DFT results

compound, symmetry, method, electron-phonon coupling constant λ (r2SCAN), measured
Sn2Te3, "P-3m1, #164", linear response in r2SCAN, 0.73, -
La3ZnO, "Imma, #74", linear response in r2SCAN, 0.75, -
Y2Pt3Ga5, "Cmc2_1, #36", linear response in r2SCAN, 0.56, -
Hf2CBi, "P6_3/mmc, #194", linear response in r2SCAN, 0.53, -
Nb2SnC MAX phase, -, linear response in r2SCAN, 0.47, -
Sc2WC2, "C2/c, #15", linear response in r2SCAN, 0.34, -
RhPd3Bi8, "P2/m, #10", linear response in r2SCAN, 0.43, -
Sc4Rh7As6, "Im-3m, #229", linear response in r2SCAN, 0.45, -
Cs2Th3Te6, "C2/m, #12", linear response in r2SCAN, 1.00, -
Dy2Pd2Ga, "C2/c, #15", linear response in r2SCAN, 0.49, -
rock-salt ScS, "Fm-3m, #225", linear response in r2SCAN, 0.89, "electron–phonon coupling constant = 0.61 (rocksalt, ceramic, by McMillan's formula, specific heat with McMillan formula)"
HfZr3O, Pm-3m, linear response in r2SCAN, 0.43, -
LiOsGe4, "I4/mcm, #140", linear response in r2SCAN, 0.71, -
Ba3Ag2Au3, P-62m, linear response in r2SCAN, 0.21, -
Ti2GaGe3, "Amm2, #38", linear response in r2SCAN, 0.22, -
Sc2Pt3Ga5, "Cmc2_1, #36", linear response in r2SCAN, 0.57, -
Bi3Te4, "R-3m, #166", linear response in r2SCAN, 1.33, -
Mo2BeB, "Amm2, #38", linear response in r2SCAN, 0.46, -
Pd8GaGe2, C2/m, linear response in r2SCAN, 0.49, -
InSnTe2, R-3m, linear response in r2SCAN, 0.98, "Sn0.5In0.5Te (alloy, Fm-3m): electron–phonon coupling constant = 0.7542 (doped, by McMillan's formula, McMillan formula from Tc and calorimetric Debye temperature)"
Pr5Co2B6, "R-3m, #166", linear response in r2SCAN, 0.15, -
Sc8As4S3, "C2/m, #12", linear response in r2SCAN, 0.31, -
Heusler YPd2In, -, linear response in r2SCAN, 0.62, -
Pt2PdSi, "Cmcm, #63", linear response in r2SCAN, 0.39, -